DFT (r2SCAN) gives Ba2CrSbSO5 (I4mm) (remark: without LO-TO splitting) a highest optical phonon frequency at Γ of 645 cm^-1. r2SCAN+D3(BJ) predicts that Zr3Cu4Si2 (P-62m) has a volume of 15.1 Å^3/atom. Experimentally, it has a volume of 15.55 Å³/atom (diffraction).